Al$_{2}$Pb in I4/mmm, #139 | GGA-PBE | unit cell dimension a 3.244 Å | unit-cell edge length c 12.89 Å | density 6.395 g/cm³ | mean NN distance 2.967 Å
Bi8Te9 in R-3m, +1% biaxial strain in the (0001) plane | GFN1-xTB (tight binding) | elastic strain energy 0.917 meV atom⁻¹ | ⟨σ$_{∥}$⟩ (tension positive) 0.487 GPa
ordered Ga$_{0.75}$Al$_{0.25}$Sb in P3m1, #156 | revPBE | volume per atom 31 Å³/atom
WSe$_{3}$ in P4/ncc, #130, ε$_{biax}$ = -1% in the (001) plane | HSE | computed band gap E$_{g}$ 0.7 eV
Pb$_{2}$BiTaO$_{6}$ in Amm2, #38, ε$_{biax}$ = +1% in the (001) plane | GGA-PBEsol | unit cell dimension a 8.147 Å | lattice constant b 6.394 Å | unit-cell edge length c 6.405 Å | density 8.961 g/cm³ | mean NN distance 2.073 Å | d$_{min}$(Ta–first shell) 1.850 Å
SnAl$_{2}$ in Pnnm, #58 | r²SCAN | N(E) within ~0.2 eV of E$_{F}$ 0.437 states/eV per atom
ZrTaW$_{2}$N$_{4}$ in P2/m, #10, at a pressure of 2.5 GPa | GGA-PBE | N(E) within ~0.2 eV of E$_{F}$ 0.511 states/eV per atom
In2S3 in Cc | GGA-PBEsol | reciprocal of the direction-averaged inverse hole effective mass 0.591 m_e
NaNdO$_{2}$ in I4$_{1}$/amd, #141 | HSEsol (remark: not the ground state) | computed band gap E$_{g}$ 3.7 eV
ferberite (FeWO4) in P2/c, -1% uniaxial strain along [001] | GGA-PBEsol | unit cell dimension a 4.663 Å | lattice constant b 5.676 Å | unit-cell edge length c 4.880 Å | density 7.809 g/cm³ | mean NN distance 1.894 Å | d$_{min}$(W–first shell) 1.824 Å [experiment: FeWO4 (P2/c): a = 4.725, b = 5.696, c = 4.95 Å (neutron powder diffraction, on the paper's own axes); unstrained FeWO4 (P2/c): density = 7.5 g/cm³]
wurtzite-stannite MgCu$_{2}$SiSe$_{4}$, -1.5% strain applied along the [100] axis | GGA-PBEsol | electron effective mass 0.12 m_e
Sn in I-43d | rSCAN | N(E) within ~0.2 eV of E$_{F}$ 0.564 states/eV per atom
HfZr$_{2}$S$_{6}$ in P-3m1, #164 | MACE-MPA-0 (machine-learned potential) | volume per atom 18 Å³/atom
AuAg9InGe in Pm, on the lattice of AuAg9InSn | GGA-PBEsol | N(E) within ~0.4 eV of E$_{F}$ 0.302 states/eV per atom
Mg3Zn2O5 in R-3m | PBE+D3(BJ)+U | electron effective mass 0.31 m_e
CuZr in Pm-3m, #221, uniaxial [110] strain of +1%, laterally clamped | r²SCAN | N(E) within ~0.2 eV of E$_{F}$ 1.402 states/eV per atom | average band velocity magnitude at E$_{F}$ 2.874 10⁵ m/s | elastic strain energy 0.804 meV atom⁻¹ | stress along the uniaxial loading direction (positive for tension) 1.618 GPa